First-principles data

According to r2SCAN, SrCaMg2Cu4 (space group P4/mmm) (+2% uniaxial strain along [100]) has a mean atomic volume of 19.8 A^3/atom.
According to PBEsol, CuRh5Al9 (space group R3) (at 9 GPa) has a mean atomic volume of 14.4 A^3/atom.
According to vdW-DF2, In3Ga5Sb5As3 (space group Pmm2) ((100)-plane biaxial strain: +1%) has a mean atomic volume of 33.4 A^3/atom.
At the PET-OMat-S (machine-learned potential) level, LuVO3 (space group Pnma) (pressurized to 10 GPa) shows a mean atomic volume of 10.7 A^3/atom.
At the SevenNet-l3i5 (machine-learned potential) level, BaCo2Ge (space group P63/mmc) shows a mean atomic volume of 20.8 A^3/atom.
At the rev-vdW-DF2 level, ClF5 (space group Cmc21) (remark: doubtful: two programs disagree under rev-vdW-DF2) shows a mean atomic volume of 14.6 A^3/atom.
At the optB88-vdW level, Sr2Te3 (space group P-1) shows a mean atomic volume of 37.8 A^3/atom.
According to MACE-MPA-0 (machine-learned potential), Li2BaSnSTeSe2 (space group Cm) has a mean atomic volume of 28.7 A^3/atom.
At the PET-OMat-S (machine-learned potential) level, Ca2LaPt2PdSn3 (space group Amm2) shows a mean atomic volume of 23.2 A^3/atom.
According to PBEsol, SiGe5 (space group P2_1/m) has a mean atomic volume of 22.4 A^3/atom.
According to LDA, AlBN2 (space group P-4m2) has a mean atomic volume of 7.9 A^3/atom.
According to HSE06, K2CaPbBr6 (space group Fm-3m) has a mean atomic volume of 39.5 A^3/atom.
According to rVV10, C4H4O2 (space group P21) (+2% biaxial strain in the (001) plane) has a mean atomic volume of 10.1 A^3/atom. Experiment gives unstrained C4H4O2 (P21) a volume of 10.37 Å³/atom (118 K, diffraction).
According to LDA, WPt2SSe5 (space group P3m1) has a mean atomic volume of 19.6 A^3/atom.
At the r2SCAN level, Cu2CdGeTe4 (space group Ama2) shows a mean atomic volume of 29.0 A^3/atom.
According to PBEsol, PtFe4Ni3 (space group C2) (+1.5% [100] uniaxial strain) has a mean atomic volume of 11.6 A^3/atom.
According to r2SCAN, PSeO (space group I4/mmm) has a mean atomic volume of 15.1 A^3/atom.
According to PET-OMat-S (machine-learned potential), WMoP2As2 (space group Cm) (+2.25% biaxial strain in the (010) plane) has a mean atomic volume of 16.4 A^3/atom.
At the PBEsol level, MoTlF6 (space group R-3) shows a mean atomic volume of 22.4 A^3/atom.
According to PBEsol, Y5Nb2O12 (space group C2/m) ((001)-plane biaxial strain: -2%) has a mean atomic volume of 12.9 A^3/atom.
At the rev-vdW-DF2 level, V2S5 (divanadium pentasulfide) (space group P2_1/m) (+0.5% [010] uniaxial strain) shows a mean atomic volume of 19.9 A^3/atom.
At the HSE06+D3(BJ) level, C10H4Cl5NO2S (space group P-1) (-3% [001] uniaxial strain) shows a mean atomic volume of 15.2 A^3/atom. Experiment gives unstrained C10H4Cl5NO2S (P-1) a volume of 15.86 Å³/atom (294 K, diffraction).
According to r2SCAN, Ta2W3Mo2 (space group R-3m) (+2% biaxial strain in the (0001) plane) has a mean atomic volume of 16.6 A^3/atom.
At the LDA level, UPt2P2 (space group P4/nmm) shows a mean atomic volume of 16.5 A^3/atom.